Computed values

- Fr6H2BrCl3 (Cm), -3% biaxial strain in the (100) plane: PBEsol (remark: without LO-TO splitting) maximum zone-center phonon frequency (no LO-TO splitting) 577 cm⁻¹
- Sn2Pb2SSe3 (R3m, no. 160): PBEsol (remark: without LO-TO splitting) maximum zone-center phonon frequency (no LO-TO splitting) 203 cm⁻¹
- RbTlCuAuI4 (C2, no. 5), -1% uniaxial strain parallel to [100]: PET-OMat-S (machine-learned potential) (remark: without LO-TO splitting) maximum zone-center phonon frequency (no LO-TO splitting) 241 cm⁻¹
- InSb, +2% uniaxial strain parallel to [110]: r2SCAN (remark: without LO-TO splitting) maximum zone-center phonon frequency (no LO-TO splitting) 174 cm⁻¹ [experiment: unstrained InSb (zinc blende, F-43m): highest zone-centre phonon 180 cm⁻¹ (Raman spectroscopy)]
- GaAl5Sb6 (P-4m2): r2SCAN (remark: without LO-TO splitting) maximum zone-center phonon frequency (no LO-TO splitting) 343 cm⁻¹
- CaGeN (P4/nmm), +2% uniaxial strain along [001]: HISS (remark: without LO-TO splitting) maximum zone-center phonon frequency (no LO-TO splitting) 760 cm⁻¹
- MnAl3 (Pm-3m, no. 221), pressurized to 12 GPa: PBEsol (remark: without LO-TO splitting) maximum zone-center phonon frequency (no LO-TO splitting) 438 cm⁻¹
- Mg2Y2LuIn (P-3m1), -1.5% biaxial strain in the (0001) plane: PBEsol (remark: without LO-TO splitting) maximum zone-center phonon frequency (no LO-TO splitting) 240 cm⁻¹
- stannite Cu2CdSiTe4 (I-42m), -3% uniaxial strain along [100]: PBEsol (remark: without LO-TO splitting) maximum zone-center phonon frequency (no LO-TO splitting) 352 cm⁻¹
- SmTlSe2 (R-3m, no. 166): SevenNet-l3i5 (machine-learned potential) (remark: without LO-TO splitting) maximum zone-center phonon frequency (no LO-TO splitting) 149 cm⁻¹
- Gd3CsNa2S6 (C2/m, no. 12): SevenNet-0 (machine-learned potential) (remark: without LO-TO splitting) maximum zone-center phonon frequency (no LO-TO splitting) 263 cm⁻¹
- InB2P2Sb (P3m1, no. 156): PET-MAD-S 1.6 (machine-learned potential) (remark: without LO-TO splitting) maximum zone-center phonon frequency (no LO-TO splitting) 708 cm⁻¹
- BaCaO2 (P4/mmm, no. 123): PBEsol (remark: without LO-TO splitting) maximum zone-center phonon frequency (no LO-TO splitting) 357 cm⁻¹
- eta-Ti3N2 (R-3m): GFN1-xTB (tight binding) (remark: without LO-TO splitting) maximum zone-center phonon frequency (no LO-TO splitting) 415 cm⁻¹
- Hf3N4 (C2/m): PBEsol (remark: without LO-TO splitting) maximum zone-center phonon frequency (no LO-TO splitting) 764 cm⁻¹
- Rb2NbSeCl5 (I4mm, no. 107), pressurized to 6 GPa: r2SCAN (remark: without LO-TO splitting) maximum zone-center phonon frequency (no LO-TO splitting) 368 cm⁻¹